Computed values

## Pb₂HfZrO₆ (I4mm), biaxial ε∥ = -1%, (110) plane
r2SCAN meta-GGA results
computed band gap: 2.64 eV

## CoAuGeSi (Pmn2₁), biaxial ε∥ = -2.4%, (010) plane
DFT (PBEsol) results
computed band gap: 0.00 eV

## PtTi (P4/mmm), lattice parameters set to PtFe values
DFT (PBEsol) results
computed band gap: 0.00 eV

## FeB-type hafnium monosilicide (Pnma), +2% strain applied along the [100] axis
DFT-LDA results
computed band gap: 0.00 eV

## Au₂O₃ (digold trioxide) (Fdd2), at 4 GPa
DFT (PBEsol) results
computed band gap: 0.94 eV

## Hg₃Zn₅Se₈ (P3m1), lattice parameters set to Hg₃Zn₅S₈ values
DFT (PBE) results
computed band gap: 0.19 eV

## HfTaSn₂S₈, freestanding sheet, biaxially strained in plane by +0.75%
DFT-LDA results
computed band gap: 0.00 eV

## TaPtGe (P4/nmm), at 6 GPa
r2SCAN meta-GGA results
computed band gap: 0.00 eV

## BiSb₃Se₃Te₃, freestanding sheet, uniaxial strain of +2% in the sheet plane, transverse to the shortest primitive vector
DFT-LDA results
computed band gap: 0.63 eV

## GeSi₂ (Cm)
DFT (PBEsol) results
computed band gap: 0.23 eV

## GaP (gallium monophosphide)
GW (G₀W₀@PBE) results
computed band gap: 2.19 eV
measured: band gap = 2.26 eV (zinc blende, indirect)

## wurtzite beryllium telluride, ε_biax = -3.6% in the (0001) plane, all other strains zero
GW (G₀W₀@LDA) results
computed band gap: 2.67 eV
measured: unstrained BeTe (zincblende, F-43m): band gap = 2.7 eV